When alpha-tungsten(VI) chloride (at 4.5 gigapascals) is calculated with r2SCAN+D3(BJ), the volume is 21.3 Å³/atom. Experiment gives WCl6 (R-3) at ambient pressure a volume of 25.50 Å³/atom (diffraction). We ran DFT-PBEsol on chalcopyrite silver aluminum disulfide (I-42d) (at 3 gigapascals) and found that its volume is 19.9 Å³/atom. When AgAlS2 (I-42d) at ambient pressure is measured, the volume is 20.80 Å³/atom (diffraction). When SbGaO3 (Cm) is calculated with OFR2, the volume is 12.9 Å³/atom. We ran AM05 on ZrNiZnSi2 (I-4m2) and found that its volume is 14.1 Å³/atom. When ZnGa2S2TeSe (P1) (-0.8% strain applied along the [001] axis) is calculated with DFT-r2SCAN, the volume is 24.1 Å³/atom. We ran DFT-r2SCAN on VFe2C (Pna21) (-2.25% uniaxial strain along [100]) (remark: doubtful) and found that its volume is 10.0 Å³/atom. When W (wolfram) (Fd-3m) (ε_biax = +1.5% in the (001) plane) is calculated with GFN1-xTB (tight binding), the volume is 18.6 Å³/atom. As measured, unstrained W (Im-3m) has a volume of 15.85 Å³/atom (298 K, diffraction). We ran DFT-r2SCAN on Hf2MnIr2NiAl2 (P-4m2) and found that its volume is 14.7 Å³/atom. When MnCo5Tl6 (Cmmm) is calculated with MACE-MPA-0 (machine-learned potential), the volume is 17.3 Å³/atom. When Ta2Os (P-3m1) is calculated with DFT-r2SCAN, the volume is 16.5 Å³/atom. We ran DFT-r2SCAN on anticotunnite dimagnesium silicide (-1.6% strain applied along the [001] axis) and found that its volume is 19.3 Å³/atom. Experimentally, unstrained Mg2Si (Fm-3m) has a volume of 21.34 Å³/atom (diffraction). We ran DFT-HSE06 on BeAs2 (C2/c) (ε_biax = -0.8% in the (001) plane) and found that its volume is 18.5 Å³/atom.